## orthorhombic NiGe [Pnma]
PBEsol results
lattice parameter a: 5.321 angstrom
b-axis length: 3.433 angstrom
cell length c: 5.739 angstrom
density ρ: 8.321 g/cm3
mean nearest-neighbor separation: 2.322 angstrom
lab value: a = 5.4, b = 3.45, c = 5.85 Å (powder, X-ray diffraction, on the paper's own axes)

## CoCl2, sheet, +2% uniaxial strain in its plane, at right angles to a shortest lattice vector, other dimensions held
r2SCAN results
maximum atom-resolved spin moment: 2.636 μ_B

## trigonal MgZnO2 [P3m1], at 2.5 GPa
PBE+D3 results
cell volume per atom: 12.0 Å3/atom

## Mo2N [I41/amd], +2% biaxial strain in the (001) plane
r2SCAN results
ε⊥ (normal to the (001) plane): -1.971 %

## Co [Fm-3m]
PBE results
net spin moment: 1.67 μ_B/atom
lab value: saturation moment per atom 1.7 μB (fcc, approximate value)

## WSe2, isolated sheet
Stillinger-Weber (force field) results
remark: without LO-TO splitting
highest phonon wavenumber at q = 0 (without LO–TO splitting): 363 1/cm

## In2TeSe, isolated sheet, +1.5% biaxial strain in its plane
HSEsol results
remark: doubtful
CBM depth below vacuum: 4.25 eV

## monoclinic TiSiC2 [Cm]
LDA results
computed minimum direct band gap: 0.950 eV

## ZnCd3S4 [Cm], +3% uniaxial strain along [001]
HSE06@PBE results
computed minimum direct band gap: 2.205 eV

## Ge3Sn2C3 [P3m1], at 6 GPa
LDA results
density of states within about 0.2 eV of the Fermi energy: 0.307 states/eV per atom

## orthorhombic GeSiO4 [C222_1], +1% biaxial strain in the (010) plane, other dimensions held
PBEsol results
E_strained − E_unstrained: 0.426 meV per atom
half-trace of the in-plane stress tensor (compression negative): 0.444 GPa

## tetragonal Ba8P4OH2 [I4/mmm], on the lattice of Ba8As4OH2
PBEsol results
mean nearest-neighbor separation: 2.806 angstrom
d_avg (P site to first-shell neighbours): 3.579 angstrom

## tetragonal BaCaV2O6 [P4/mmm]
SevenNet-0 (machine-learned potential) results
isotropic shear modulus μ (Hill approximation): 48.36 GPa
Young's modulus (Voigt–Reuss–Hill average): 130.7 GPa
C11: 171.3 GPa
C12: 119.2 GPa
C13: 132.3 GPa
C33: 232.7 GPa

## SnSiC2 [P3m1], -1.5% biaxial strain in the (0001) plane
MACE-MPA-0 (machine-learned potential) results
E_strained − E_unstrained: 6.256 meV per atom
half-trace of the in-plane stress tensor (compression negative): -4.960 GPa

## BaPtSn [P-6m2]
MACE-MPA-0 (machine-learned potential) results
E_form: -0.77 eV/atom

## Sr2MgReS6 [I4/m]
PBEsol results
E_form: -1.12 eV/atom

## monoclinic SiSn [Cm]
revTPSS results
remark: doubtful
density of states within about 0.4 eV of the Fermi energy: 0.432 states/eV per atom

## alpha-Hf
SCAN results
density of states within about 0.2 eV of the Fermi energy: 0.707 states/eV per atom

## tetragonal Co3NiSi8 [I4/mmm], +2% biaxial strain in the (001) plane
SCAN results
cell volume per atom: 12.7 Å3/atom

## rhombohedral Ge2SeTe [R-3m]
LDA results
remark: doubtful: it includes the strain energy of another functional's geometry
E_form: -0.15 eV/atom

## W2MoS4Se2, isolated sheet
HSE03 results
computed band gap: 2.19 eV

## monoclinic Ag2ZnSiSe4 [C2], C2 order
MACE-MPA-0+D3(BJ) (machine-learned potential) results
Γ-point frequency of the computational cell's topmost phonon branch: 433.0 1/cm
relative energy E_rel (reference: I-4 ordering): 100.3 meV per atom

## rock-salt AgCl, at 4 GPa
r2SCAN+D3(BJ) results
CBM effective mass: 0.28 mₑ
lab value: AgCl (Fm-3m) at ambient pressure: electron mass 0.43 m_e (polaron)

## orthorhombic KYNiO3 [Imm2]
MACE-MPA-0 (machine-learned potential) results
cell volume per atom: 13.9 Å3/atom